Computed values

[r2SCAN] GeS2 (space group Pnnm): calculated density = 3.405 g/cm3, average nearest-neighbor distance ⟨d_NN⟩ = 2.292 angstrom, lattice parameter a = 5.110 angstrom, unit-cell edge length b = 6.576 angstrom, lattice constant c = 3.969 angstrom, mean Ge-site bond distance (CN = 6) = 2.738 angstrom; vs measured: GeS2 (orthorhombic, Fdd2): density = 2.94 g/cm³ (287 K)
[PBEsol] Cs2LiIrCl6 (space group Fm-3m): lowest ω_opt(Γ) (< 0 if imaginary) = 54.79 1/cm, mean electronic dielectric constant ε_∞ = 3.636, mean long-wavelength refractive index = 1.907, linear birefringence (e-ray index minus o-ray index) = 0.000
[MACE-MPA-0 (machine-learned potential)] Ru2YGeAs (space group I4mm): shear modulus (VRH average) = 60.92 GPa, aggregate Young's modulus Y (VRH) = 159.1 GPa, C11 = 229.2 GPa, C12 = 79.90 GPa, C13 = 100.6 GPa, C33 = 209.9 GPa
[r2SCAN+SOC] In2Al2PSbAs2 (space group Pm): volume = 26.3 A^3/atom
[HSE06] InSc2N3 (space group Immm), -0.8% biaxial strain in the (010) plane: computed band gap = 2.29 eV
[HSE06] SrAlB2O6 (space group R-3) (remark: without LO-TO splitting): highest optical phonon frequency at Γ = 1282 1/cm
[LDA] Mg4PbSeTe4 (space group I4/mmm): harmonic average of the effective mass of holes over crystal directions = 0.314 m_e
[rev-vdW-DF2] TiIn2CaO6 (space group R3): average electron effective mass = 0.44 m_e
[optB88-vdW] B4P2AsSb (space group R3m): harmonic average of the effective mass of holes over crystal directions = 0.311 m_e
[SevenNet-l3i5 (machine-learned potential)] ZnPbBaO2Br2 (space group Cm): lowest ω_opt(Γ) (< 0 if imaginary) = 39.05 1/cm
[WC] Sc2SbSe (space group P4/mmm): mean density of states in a window of roughly ±0.2 eV centred on E_F = 0.482 states/eV per atom, average Fermi velocity = 5.263 10⁵ m/s
[PBEsol] Cr5Mo3 (space group P4/mmm): bulk modulus K = 276 GPa
[vdW-DF2] MoGeSi (space group P4/mmm) (remark: without LO-TO splitting): highest optical phonon frequency at Γ = 363 1/cm
[HSE06] PdLi2Sb (space group F-43m): volume = 15.8 A^3/atom
[AK13] wurtzite AlSb (space group P6_3mc), +0.75% biaxial strain in the (0001) plane: computed E_g^dir = 1.803 eV; vs measured: unstrained AlSb (zincblende, F-43m): smallest direct gap = 2.3 eV (0 K, at zone centre)
[PBEsol] Ru5Ag2 (space group I4/mmm) (remark: without LO-TO splitting): highest optical phonon frequency at Γ = 230 1/cm
[RS-DDH+SOC] La4C4SO3 (space group Cm): computed band gap = 4.14 eV
[r2SCAN] PbCa2 (space group Fm-3m): computed E_g^dir = 0.999 eV; vs measured: PbCa2 (Pnma): band gap = 0.46 eV (temperature dependence of resistivity)
[r2SCAN+SOC] HfMgAs2 (space group C2/m): volume = 20.5 A^3/atom
[HLE16] Al4P3As (space group I-42m), +1.2% uniaxial strain along [001]: computed band gap = 2.58 eV
[r2SCAN] ZnSr3Ge3Si2 (space group P-62m): calculated density = 4.579 g/cm3, average nearest-neighbor distance ⟨d_NN⟩ = 2.688 angstrom, lattice parameter a = 7.344 angstrom, lattice constant c = 4.677 angstrom, mean Ge-site bond distance (CN = 12) = 3.315 angstrom
[PBEsol] Zn10PtPd (space group C2/m): mean density of states in a window of roughly ±0.4 eV centred on E_F = 0.243 states/eV per atom
[BEEF-vdW] HfAl2ZnN4 (space group I-42m): average electron effective mass = 0.61 m_e
[optB88-vdW] Al4SeS3H4 (space group P1) (remark: doubtful: the cell isn't fully relaxed): average electron effective mass = 0.78 m_e
[HSE06] Cu2YGaSe4 (space group I-42m): volume = 24.4 A^3/atom
[PBEsol] Zr4C5 (space group I4/m): bulk modulus K = 175 GPa
[SG4] Cu2YCaGe2 (space group P-3m1): bulk modulus K = 75 GPa
[r2SCAN] InNaCl4 (space group I-4): average electron effective mass = 0.73 m_e
[HSE06+BSE] ZrSi2O6 (space group P-31m): lowest direct exciton binding energy = 0.779 eV, spectral position of the lowest-energy bright exciton = 5.181 eV, refractive index at 589 nm including excitonic effects = 2.029
[rev-vdW-DF2] AlPSiS (space group P3m1): computed band gap = 0.91 eV
[r2SCAN] tetragonal HfSrO3 (space group I4/mcm), +4.5% biaxial strain in the (100) plane: computed band gap = 4.05 eV; vs measured: unstrained HfSrO3 (cubic perovskite, Pm-3m): band gap = 6.1 eV
[r2SCAN+rVV10] CoNiS2 (space group P-4m2), +1% uniaxial strain along [100]: net magnetic moment μ = 0.00 Bohr magnetons per atom